Within PBEsol, MnFeNi2 [Cmmm] (-1.2% biaxial strain in the (100) plane) is found to have a density of states within about 0.4 eV of the Fermi energy of 1.046 states/eV per atom, a maximum local spin moment of 2.744 μB, a strain-induced change in total energy of 4.196 meV/atom and a ⟨σ_∥⟩ (tension positive) of -5.286 GPa. HfEuO2Cl2 [No. 99] was studied in PBE, where its magnetic moment equals 1.2 μ_B/atom. Ti2HfMoSi4 [Pmm2] was studied in r2SCAN, where its density of states within about 0.2 eV of the Fermi energy equals 0.566 states/eV per atom. Within rSCAN, PtTaS4 [No. 10] (under 3 GPa pressure) is found to have a density of states within about 0.2 eV of the Fermi energy of 0.564 states/eV per atom. Within PBEsol, Pt6FeMn [No. 225] is found to have a density of states within about 0.2 eV of the Fermi energy of 0.878 states/eV per atom, a degree of spin polarisation around E_F of -2.25 % and a maximum local spin moment of 3.592 μB. Ba3Ti2SnO9 [Cmm2] (+2.4% uniaxial strain along [010]) was studied in SevenNet-l3i5 (machine-learned potential), where its strain-induced change in total energy equals 5.650 meV/atom and its uniaxial stress σ (positive in tension) equals 5.428 GPa. Within PBE, CuAu-I ordered GaInAs2 [No. 115] (remark: doubtful) is found to have a Debye temperature derived from elastic moduli of 261.3 K. A nanosheet of MoWSe4 was studied in GFN1-xTB (tight binding), where its computed band gap equals 1.6 eV. Within PBEsol, TiZrSi4 [No. 22] is found to have a density of states within about 0.2 eV of the Fermi energy of 0.351 states/eV per atom. Within PET-OMat-S (machine-learned potential), 15R-SiC is found to have a cell volume per atom of 10 Å³ per atom. In the lab, SiC (P3m1) shows a volume of 10.33 Å³/atom (diffraction). Within PBEsol, GeC [No. 156] (under biaxial strain of -4.5% in the (0001) plane, other dimensions fixed) is found to have a lowest ω_opt(Γ) (< 0 if imaginary) of 101.2 cm^-1. L12 NiFe3 (lattice fixed to that of Fe3Pt) was studied in MS2, where its density of states within about 0.2 eV of the Fermi energy equals 1.040 states/eV per atom, its average band velocity magnitude at E_F equals 3.020 10⁵ m/s, its degree of spin polarisation around E_F equals -63.45 % and its maximum local spin moment equals 2.637 μB. Within HSE06@PBE, Zr3Ge3Si6N16 [No. 1] is found to have a computed band gap of 4.2 eV. Sn2CO6 [No. 21] was studied in PBE, where its electron effective mass m* equals 0.41 mₑ. Bi2AuCuS4 [Pm] was studied in PBEsol, where its unit-cell parameter a equals 6.385 Å, its b-axis length equals 4.002 Å, its cell parameter along the c axis equals 6.985 Å, its mass density equals 7.507 g/cc, its ⟨d_NN⟩ equals 2.453 Å and its β angle of the conventional unit cell equals 90.36 degrees. HfCl4 [No. 13] (uniaxial strain ε = +2% along [100]) was studied in PBE+D3(BJ), where its static ε_r equals 6. Mg2ZnO3 [P-3m1] (+1% biaxial strain in the (11-20) plane) was studied in optB88-vdW, where its cell volume per atom equals 10 Å³ per atom. Within PW91, TiS [No. 216] is found to have a magnetic moment of 0.4 μ_B/atom. Within PBE, GeSi2N4 [No. 6] (uniaxial strain ε = -3% along [001]) is found to have a distance from Si to its farthest first-shell neighbor of 1.790 Å and a mean transverse strain ε_trans of 0.885 %. MoNbTa2C4 [No. 8] (+0.8% equibiaxial strain in (001)) was studied in PET-OMAD-S (machine-learned potential), where its cell volume per atom equals 11 Å³ per atom. Within bond-order (force field), Cd2SeTe [No. 46] is found to have a total-energy difference E − E(ordered R3m) of -4.461 meV/atom. Ge3Si3N8 [No. 166] was studied in PET-OMat-S (machine-learned potential), where its elastic stiffness constant C44 equals 186.4 GPa, its ν_VRH equals 0.180, its H_V (empirical estimate) equals 31.62 GPa, its longitudinal wave speed c_L in a polycrystal equals 10.09 km/s, its shear sound speed (polycrystalline) equals 6.298 km/s and its Debye temperature derived from elastic moduli equals 982.1 K. Within r2SCAN, δ-TiH2 (uniaxial strain ε = +1.2% along [111]) is found to have a cell volume per atom of 7 Å³ per atom. When unstrained TiH2 (Fm-3m) is measured, the volume is 7.25 Å³/atom (diffraction). TaKS3 [No. 160] (under 8 GPa pressure) was studied in PBE0, where its computed minimum direct band gap equals 2.615 eV.